{"compound": "defect stannite zinc indium selenide", "method": "DFT-r2SCAN", "lattice parameter a [Å]": 5.809, "cell length c [Å]": 11.44, "mass per unit volume [g cm⁻³]": 5.256, "mean nearest-neighbour distance [Å]": 2.509, "observed": "a = 5.71, c = 11.449 Å (defect zincblende, MgIn2Te4 type); ZnIn2Se4 (defect chalcopyrite, I-4): density 5.44 g/cm³"}
{"compound": "triclinic Cs₃RbAs₄H₄", "space_group": "P1", "system": "under 3 GPa", "method": "GLLB-SC", "calculated minimum direct energy gap [eV]": 1.463}
{"compound": "trigonal Pb₂CaS₃", "space_group": "P3̄m1", "method": "WC", "electron effective mass m* [m_0]": 0.22}
{"compound": "IrB4", "space_group": "R-3m", "method": "optB88-vdW", "DOS near EF (about ±0.2 eV) [states/eV per atom]": 0.338}
{"compound": "ZrPdSn", "space_group": "F-43m", "system": "+2% biaxial strain in the (111) plane", "method": "optB88-vdW", "calculated minimum direct energy gap [eV]": 0.829}
{"compound": "tetragonal Ti₂Li", "space_group": "I4/mmm", "method": "DFT-PBEsol", "remark": "without LO-TO splitting", "maximum zone-center phonon frequency (no LO-TO splitting) [cm^-1]": 318}
{"compound": "rhombohedral nickel cyanamide (NiCN₂)", "space_group": "R3̄m", "method": "r²SCAN+rVV10", "net spin moment [μB per atom]": 0.0}
{"compound": "monoclinic Ga₂Sb₂SeSTe₄", "space_group": "P2/m", "method": "rVV10", "wavenumber of the lowest-lying optical phonon at the Brillouin zone centre (negative if imaginary) [cm^-1]": -89.30}
{"compound": "orthorhombic CsKAgSb", "space_group": "Ama2", "method": "PET-OMat-S+D3(BJ) (machine-learned potential)", "V/N [Å³/atom]": 37}
{"compound": "Bi2Se2BrCl", "space_group": "Pm", "method": "r²SCAN+D3(BJ)", "lattice parameter a [Å]": 6.254, "unit cell dimension b [Å]": 4.121, "cell length c [Å]": 7.233, "mass per unit volume [g cm⁻³]": 6.157, "mean nearest-neighbour distance [Å]": 2.881, "Cl–neighbour distance averaged over the 3 closest atoms [Å]": 2.957}
{"compound": "CuZn2GaS4", "space_group": "I-4", "method": "PET-OMAD-S (machine-learned potential)", "V/N [Å³/atom]": 19, "observed": "CuZn2GaS4 (I-42m): volume 19.03 Å³/atom (299 K, diffraction)"}
{"compound": "tetragonal Ga₂PN", "space_group": "P4/mmm", "system": "ε_biax = +1.2% in the (001) plane", "method": "DFT-HSE06", "V/N [Å³/atom]": 13}
{"compound": "Ti4GaSi", "space_group": "I422", "method": "DFT-r2SCAN", "mass per unit volume [g cm⁻³]": 5.021, "mean nearest-neighbour distance [Å]": 2.600, "lattice parameter a [Å]": 6.205, "cell length c [Å]": 4.968, "average distance from the Ti site to its 15 nearest neighbors [Å]": 3.012}
{"compound": "tetragonal Zn₃SSe₂", "space_group": "I4̄m2", "system": "ε_biax = +0.8% in the (001) plane", "method": "G0W0+BSE", "refractive index n at 589 nm with electron-hole interaction": 2.748}
{"compound": "monoclinic AlGaS₂F₂", "space_group": "Pm", "method": "HISS", "remark": "doubtful: it includes the strain energy of another functional's geometry", "ΔH_mix relative to GaSF (P3m1) and AlSF (P3m1) [meV/atom]": 0.361}
{"compound": "tetragonal Li₂BaSbP", "space_group": "I4mm", "method": "MS-PBEl", "formation energy per atom [eV/atom]": -0.8}
{"compound": "monoclinic TiTaAl₂", "space_group": "P2/m", "method": "DFT-PBEsol", "remark": "without LO-TO splitting", "maximum zone-center phonon frequency (no LO-TO splitting) [cm^-1]": 329}
{"compound": "wurtzite magnesium selenide", "system": "ε_biax = -2.4% in the (101̄0) plane", "method": "DFT-HSE06", "calculated minimum direct energy gap [eV]": 3.664, "observed": "unstrained MgSe (zinc blende, F-43m): band gap 4.05 eV (300 K)"}
{"compound": "δ′-Ti2N", "space_group": "I41/amd", "system": "-1% biaxial strain in the (001) plane", "method": "DFT-r2SCAN", "wavenumber of the lowest-lying optical phonon at the Brillouin zone centre (negative if imaginary) [cm^-1]": 217.7}
{"compound": "triclinic Ru₃As₇P₅", "space_group": "P1", "method": "DFT-PBEsol", "calculated minimum direct energy gap [eV]": 0.955}
{"compound": "CsRb3K2As2", "space_group": "P3m1", "system": "at 3 GPa", "method": "DFT-r2SCAN", "volume change [%]": -14.92}
{"compound": "HfZrO4", "space_group": "P-4m2", "system": "+3% shear strain between [001] and [110]", "method": "PET-OMAD-S (machine-learned potential)", "E(ε) − E(0) [meV/atom]": 1.134, "shearing stress [GPa]": 1.049}
{"compound": "tetragonal Mg₄CuGa", "space_group": "I422", "method": "DFT-HSE06", "remark": "without LO-TO splitting", "maximum zone-center phonon frequency (no LO-TO splitting) [cm^-1]": 266}
{"compound": "monoclinic PdAlF₆", "space_group": "C2/m", "method": "rVV10", "wavenumber of the lowest-lying optical phonon at the Brillouin zone centre (negative if imaginary) [cm^-1]": 87.86}
{"compound": "half-Heusler CuMgSb", "space_group": "F4̄3m", "method": "DFT-r2SCAN", "V/N [Å³/atom]": 20, "observed": "volume 19.55 Å³/atom (diffraction)"}
{"compound": "cubic MgIn₃O", "space_group": "Pm3̄m", "method": "MACE-MPA-0 (machine-learned potential)", "V/N [Å³/atom]": 20}
{"compound": "tetragonal YSc₂In₂N₅", "space_group": "I4/mmm", "method": "DFT-HSE06", "electron effective mass m* [m_0]": 0.37}
{"compound": "tetragonal niobium digermanide (NbGe₂)", "space_group": "I4/mmm", "method": "MACE-MPA-0 (machine-learned potential)", "formation energy per atom [eV/atom]": -0.3, "observed": "NbGe2 (P6222): formation enthalpy -20.8 kcal/mol (298 K)"}
{"compound": "Nb6TaZn", "space_group": "I4/mmm", "method": "DFT-r2SCAN", "mass per unit volume [g cm⁻³]": 9.441, "mean nearest-neighbour distance [Å]": 2.812, "lattice parameter a [Å]": 4.651, "cell length c [Å]": 13.07, "average distance from the Ta site to its 8 nearest neighbors [Å]": 2.846}
{"compound": "cubic YScAg₂", "space_group": "Fm3̄m", "method": "vdW-DF3-opt2", "remark": "without LO-TO splitting", "maximum zone-center phonon frequency (no LO-TO splitting) [cm^-1]": 178}
{"compound": "monoclinic CaTi₂O₅", "space_group": "C2", "method": "DFT-r2SCAN", "wavenumber of the lowest-lying optical phonon at the Brillouin zone centre (negative if imaginary) [cm^-1]": -81.68}
{"compound": "MnTe", "space_group": "Cmc21", "system": "+0.8% uniaxial strain along [100]", "method": "PBEsol+DMFT", "highest long-lived on-site d-electron moment in the paramagnetic (PM) phase [Bohr magnetons]": 4.756, "max. instantaneous d moment [Bohr magnetons]": 4.781}